Simulation summary

formula; space group; case; theory; remark; result; experimental value
Hf₂TiSe₃S₃; #1; under 3 GPa; rVV10; -; volume 22 Å³/atom; -
ordered Ba₀.₅Ca₀.₅SO₄; #148; -; r²SCAN; -; average electron effective mass 0.49 m_0; -
La₂AgPt₅Al₄; #65; -; GGA-PBEsol; doubtful; electronic DOS in a window of about ±0.4 eV centered on the Fermi energy 0.482 states/eV per atom; -
ThCr2Si2-type GdIr₂Si₂; -; under biaxial strain of -1% in the (001) plane; HSEsol; -; volume 16 Å³/atom; -
Al6AsSb5; Pmm2; -; r²SCAN; -; formation energy from the elements -0.3 eV per atom; -
ordered Hg₀.₄Zn₀.₆Se₀.₈Te₀.₂; #160; under 2 GPa; Stillinger-Weber (force field); -; volume 25 Å³/atom; -
In₂GaPSb₂; #156; -; r²SCAN; -; formation energy from the elements -0.2 eV per atom; -
RhCuAg₃; #8; -; MACE-MPA-0 (machine-learned potential); -; "isotropic shear modulus μ (Hill approximation) 33.47 GPa; isotropic Young's modulus in the Voigt–Reuss–Hill (VRH) scheme 90.99 GPa; maximum phonon frequency at Γ (simulation cell) 173.4 cm-1; mixing enthalpy with respect to I4/m RhCu₄ and I4/m RhAg₄ 55.44 meV/atom; Poisson's ratio from the Hill-averaged bulk and shear moduli 0.359; polycrystalline P-wave velocity 3.881 km/s"; -
SnGeSi; #156; under biaxial strain of -2% in the (0001) plane; GFN1-xTB (tight binding); without LO-TO splitting; ω_max(Γ) 443 cm-1; -
AuCuAl₂Se₄; #82; -; GGA-PBEsol; -; "directionally averaged hole effective mass (harmonic mean) 0.256 m_0; isotropic shear modulus μ (Hill approximation) 21.81 GPa; isotropic Young's modulus in the Voigt–Reuss–Hill (VRH) scheme 59.40 GPa; elastic constant C11 91.97 GPa; elastic constant C12 60.65 GPa"; -
Zn₂NiSi; #194; -; MS-PBEl; doubtful: it includes the strain energy of another functional's geometry; formation energy from the elements -0.2 eV per atom; -
Sr2AuAl; R3m; on the lattice of Sr2PdAl; GGA-PBEsol; -; product of resistivity and electron mean free path along the c direction 20.98 10⁻¹⁶ Ω m²; -
α-PbO₂; -; -1% uniaxial deformation along [100]; GGA-PBEsol; without LO-TO splitting; ω_max(Γ) 600 cm-1; unstrained PbO2 (P42/mnm): highest zone-centre phonon 653 cm⁻¹ (Raman)
1T-NbTe₂; -; -; r2SCAN+D3(BJ); -; "electronic DOS in a window of about ±0.4 eV centered on the Fermi energy 0.565 states/eV per atom; maximum phonon frequency at Γ (simulation cell) 263.9 cm-1"; -
Mo₄InC₂As; #187; keeping the V₄InC₂As lattice; HSE12s; -; electronic DOS in a window of about ±0.2 eV centered on the Fermi energy 0.431 states/eV per atom; -
HfS; #194; -; vdW-DF-cx; -; volume 17 Å³/atom; -